Computed values

Crystal  Symmetry  Case  Method  Remark  Result  measured
Na2Cu2ZrO4  No. 12  -  HSE06  -  E_f -1.83 eV per atom  -
CdAs2 (cadmium diarsenide)  No. 98  uniaxial [001] strain of +0.8%  HSE06  -  calculated bandgap 0.83 eV  unstrained CdAs2 (I4122): band gap 1.0 eV (298 K)
VNb3CN3  No. 156  -  vdW-DF2  -  average volume per atom 11.2 Å³/atom  -
CuScSe2  No. 122  -  SG4  -  K_0 65 GPa  -
Au2InSn3  P-4m2  -  optB88-vdW  -  density of states N(E) averaged over approximately E_F ± 0.2 eV 0.431 states/eV per atom  -
CaMg2SeS2  No. 71  -  PET-MAD-S 1.6 (machine-learned potential)  -  K_0 65 GPa  -
ZrTe2S6  No. 12  biaxial ε_∥ = -3%, (001) plane  TM  -  calculated E_g^dir 0.882 eV  -
GeC  R-3m  -1.5% biaxial strain in the (0001) plane  PET-OMat-S (machine-learned potential)  -  average volume per atom 12.2 Å³/atom  -
La2Rh  No. 164  -  SCAN  -  average volume per atom 34.6 Å³/atom  -
ordered Ga0.5Al0.5BAs2  No. 8  lattice fixed to that of GaAlB2P4  r2SCAN  without LO-TO splitting  highest-frequency Γ mode without LO–TO splitting 738 cm⁻¹  -
ordered Mg0.5Zn0.5O  No. 156  (1+1) SL  r2SCAN  -  average volume per atom 11.8 Å³/atom  -
Ga4NP3  Pmm2  -  HSE06  -  lowest ω_opt(Γ) (< 0 if imaginary) 96.13 cm⁻¹  -
Cd2MgSe2Te  No. 71  -  SevenNet-0 (machine-learned potential)  -  E_f -0.63 eV per atom  -
K2Na2HgAs2  No. 166  -  RPA@r2SCAN  -  E_f -0.48 eV per atom  -
Sn6Se5Te  No. 12  -  PBEsol  -  G_H 30.71 GPa; Hill-averaged Young's modulus 77.42 GPa; Poisson's ratio from the Hill-averaged bulk and shear moduli 0.260; polycrystalline longitudinal sound velocity 3.875 km s⁻¹; polycrystalline shear wave velocity 2.206 km s⁻¹; Debye temperature Θ_D from the average sound velocity 243.1 K  -
CaPdSb2O6  No. 146  -  PBEsol  -  conduction-band effective mass 0.99 m_e  -
CsRbLi2I4  Imm2  +2% biaxial strain in the (100) plane  MACE-MPA-0 (machine-learned potential)  -  average volume per atom 44.1 Å³/atom  -
SrTe (strontium telluride)  No. 194  -  DD-r2SCANH  -  calculated E_g^dir 3.516 eV  SrTe (Fm-3m): smallest direct gap 3.6 eV (optical spectroscopy)
Pt2CuLi  Pmmm  -  MACE-MPA-0 (machine-learned potential)  -  G_H 43.99 GPa; Hill-averaged Young's modulus 117.0 GPa; Poisson's ratio from the Hill-averaged bulk and shear moduli 0.330; polycrystalline longitudinal sound velocity 3.528 km s⁻¹; polycrystalline shear wave velocity 1.776 km s⁻¹; Debye temperature Θ_D from the average sound velocity 247.7 K  -
LiTlC  No. 216  -  PET-OMat-S (machine-learned potential)  -  average volume per atom 14.6 Å³/atom  -
ordered CdS0.75Se0.25  No. 139  -  r2SCAN  -  lowest ω_opt(Γ) (< 0 if imaginary) 52.20 cm⁻¹  -
Ba3B2Ti3O12  No. 189  biaxial ε_∥ = -0.8%, (0001) plane  r2SCAN  -  average volume per atom 12.7 Å³/atom  unstrained Ba3B2Ti3O12 (P-62m): volume 13.03 Å³/atom (diffraction)
zircon-type hafnium orthosilicate  -  biaxial ε_∥ = +3%, (001) plane  OFR2  -  E_strained − E_unstrained 22.22 meV atom⁻¹; ⟨σ_∥⟩ (tension positive) 10.65 GPa  -
MgZrIrTl  No. 216  -  TM  -  E_f -0.28 eV per atom  -